Computed values

formula & symmetry & system & measured & theory & remark & result \\
\hline
PtS2 & P-3m1 & - & PtS2 (phase not stated): band gap = 1.03 eV (indirect) & hybrid DFT (HSE06) & - & theoretical bandgap energy 2.36 eV \\
orthorhombic Ag$_{2}$HgSiSeS$_{3}$ & #31 & - & - & r2SCAN+rVV10 & - & area-averaged γ of the equilibrium crystal shape (ECS) 0.39 J/m2; percentage of total facet area from the dominant form in the equilibrium morphology 36 % \\
Sc2PdGe & P21/m & - & - & DFT (r2SCAN) & - & bulk modulus 102 GPa \\
cubic yttrium rhodium arsenide (Y$_{16}$Rh$_{15}$As) & #225 & - & - & DFT (r2SCAN) & - & mean atomic volume 20.1 Å³ per atom \\
monoclinic copper scandium tungsten oxide (CuScW$_{2}$O$_{8}$) & #15 & - & - & hybrid DFT (HSE06) & - & theoretical lowest direct bandgap 2.04 eV \\
orthorhombic SeOF$_{2}$ & #29 & - & - & r2SCAN+rVV10 & - & formation energy -1.47 eV/atom \\
Sc2Zr5O13 & R3 & (3-2-12) surface & - & DFT (r2SCAN) & - & surface formation energy 1.06 J/m2 \\
orthorhombic manganese zirconium nitride (MnZr$_{2}$N$_{3}$) & #71 & NM calculation & - & DFT (r2SCAN) & - & theoretical bandgap energy 0.00 eV \\
(111)-oriented sodalite-type Ca$_{4}$Al$_{6}$O$_{13}$ surface & - & - & - & r2SCAN+rVV10 & may be polar & surface formation energy 1.64 J/m2 \\
tetragonal aluminum bismuth arsenide (Al$_{4}$Bi$_{3}$As) & #121 & - & - & r2SCAN+rVV10 & - & formation energy -0.11 eV/atom \\
Ag2CdSiTe4 & I-42m & (102) surface & - & r2SCAN+rVV10 & - & surface formation energy 0.40 J/m2 \\
cubic lutetium mercury oxide (Lu$_{2}$HgO$_{4}$) & #227 & - & - & DFT (r2SCAN) & - & net magnetic moment μ 0.00 μ_B/atom \\
Ca4Sb2O9 & P-3c1 & - & - & DFT (r2SCAN) & - & bulk modulus 121 GPa \\
rock-salt HfN & #225 & - & volume = 11.53 Å³/atom (diffraction) & r2SCAN+rVV10 & - & mean atomic volume 11.5 Å³ per atom \\
AuCd2 & Fm-3m & - & - & DFT (r2SCAN) & - & net magnetic moment μ 0.00 μ_B/atom \\
monoclinic Ca$_{5}$Sb$_{2}$Te$_{2}$ & #12 & - & - & hybrid DFT (HSE06) & - & theoretical bandgap energy 1.06 eV \\
cubic lead cadmium titanium oxide (Pb$_{7}$CdTi$_{8}$O$_{24}$) & #221 & - & - & hybrid DFT (HSE06) & - & theoretical band gap with SOC 2.67 eV; D$_{calc}$ 8.08 g/cm3 \\
cubic Hf-Mn-Pt compound HfMnPt$_{6}$ & #225 & - & - & DFT (r2SCAN) & - & shear modulus μ 97 GPa; E-modulus 255 GPa \\
triclinic titanium tin oxide (Ti$_{5}$Sn$_{5}$O$_{14}$) & #1 & - & - & DFT (PBEsol) & - & D$_{calc}$ 5.36 g/cm3; decomposition energy ΔE$_{d}$ (compound minus competing phases) 155 meV per atom \\
Sr2Sc2O5 & C2/m & - & - & DFT (r2SCAN) & - & shear modulus μ 46 GPa; E-modulus 118 GPa \\
rhombohedral SnNb$_{2}$(CP$_{3}$O$_{12}$)(PO$_{4}$)$_{3}$ & #146 & - & - & r2SCANh & - & formation energy -2.23 eV/atom \\
Ruddlesden-Popper Ba2PbO4 & I4/mmm & (110) surface & - & r2SCAN+rVV10 & - & surface formation energy 0.92 J/m2 \\
tetragonal hafnium aluminum germanide (HfAl$_{2}$Ge) & #139 & (112) slab & - & DFT (r2SCAN) & - & surface formation energy 1.09 J/m2 \\
monoclinic lanthanum scandium selenide (LaSc$_{3}$Se$_{6}$) & #11 & (30$\bar{1}$) slab & - & r2SCAN+rVV10 & - & IP 5.96 eV \\